| compound | space group | system | theory | remark | conduction band minimum below the vacuum level [eV] | measured |
|---|---|---|---|---|---|---|
| HfZrSe4 | P21/m | sheet, 1 layer | PBE+D3(BJ) | - | 5.1 | - |
| In3Ga3Se5Te | Cm | sheet, 2 layers | r2SCAN+D3(BJ) | doubtful | 3.9 | - |
| hafnium(IV) oxide(001) | Pbca, no. 61 | 5.0 Å thin film | PBEsol | - | 4.2 | HfO2 (phase not stated): electron affinity 2.7 eV |
| CuO2Zn(110) | Pmma, no. 51 | 7.9 Å thin film | PBEsol+D3(BJ) | - | 4.7 | - |
| CdS | - | (11-20) film, about 8 Å thick | PBE | - | 4.3 | - |
| PbSiGe2 | P3m1 | (11-20) surface, 10.4 Å film | r2SCAN | - | 4.4 | - |
| ordered GaSe0.5S0.5 | R3m, no. 160 | ultrathin sheet, 3 ML | revPBE+D3(BJ) | doubtful | 4.5 | - |
| cubic TiS2 | Fd-3m | (001) surface, 4.9 Å film | PBE | - | 5.3 | - |
| HgMgSeTe(11-20) | R3m, no. 160 | 8.9 Å thin film | r2SCAN | - | 3.9 | - |
| AsIn3P2(11-20) | P3m1, no. 156 | 10.5 Å thin film | LDA | - | 4.3 | - |
| Cd4LaNaP4(100) | P2/m, no. 10 | 21.0 Å thin film | HSE06@PBE | - | 3.0 | - |
| BAlN2 | P3m1 | (11-20) surface, 7.1 Å film | PBE+D3(BJ) | - | 2.5 | - |
| AsIMg2(11-20) | R3m, no. 160 | 4.4 Å thin film | PBE | - | 3.3 | - |
| S4Se2W3 | Cm, no. 8 | ultrathin sheet, 1 monolayer | HSE06 | doubtful: the step to a band edge, which was taken from another method's bands, may not hold here | 3.7 | - |
| cinnabar mercury(II) telluride(10-10) | - | 13.7 Å thin film | PBE | - | 4.1 | HgTe (F-43m): electron affinity 5.5 eV |
| CuPt-ordered GaP0.5As0.5(11-20) | R3m, no. 160 | 3.9 Å thin film | r2SCAN | - | 3.7 | - |
| MoS3SeW | Cm, no. 8 | ultrathin sheet, 3 ML | PBE+D3(BJ) | doubtful | 5.1 | - |
| cubic double perovskite barium yttrium tantalate(110) | - | 9.0 Å thin film | PBE | - | 3.0 | - |
| ordered Mg0.2Zn0.8O(110) | I4/mmm, no. 139 | 4.3 Å thin film | r2SCAN | - | 3.5 | Mg0.2Zn0.8O (P63mc): electron affinity 3.7 eV (film, UPS and UV-vis Tauc gap) |
| B2CSe | R3m | sheet, 1 layer | LDA | doubtful | 4.0 | - |
| C2GaV(10-10) | P63mc, no. 186 | 8.6 Å thin film | PBE | - | 3.6 | - |
| ordered GeSe0.75Te0.25 | Cmc21, no. 36 | ultrathin sheet, 2 ML | HSE06@PBE | - | 3.5 | - |
| titanium(IV) oxide | - | (001)-oriented film, approximately 14 Å thick, with S on the outermost O sites | HSE06 | - | 4.7 | - |
| NaS2Yb(11-20) | R-3m, no. 166 | 3.9 Å thin film | r2SCAN | 4f levels left out | 2.4 | - |